Computed values

With DFT (r2SCAN), we obtain for CuBr (space group Fddd) a volume of 22 Å³/atom. In the lab, CuBr (F-43m) shows a volume of 23.03 Å³/atom (diffraction).
Calculations on crednerite (CuMnO₂) with r2SCAN+U yield a current spin polarization along the optimal direction of 0.0 %, a maximal altermagnetic spin-splitting energy of 0.00 eV and an average AM spin splitting of 0.000 eV.
Calculations on HfMoO4(TeO3) (space group P3) with r2SCAN+D4 yield a layer exfoliation energy of 25.8 meV Å⁻².
Calculations on LiPbSbTe₃ (space group Cm) with DFT (r2SCAN) yield an enthalpy of formation of -0.5 eV/atom.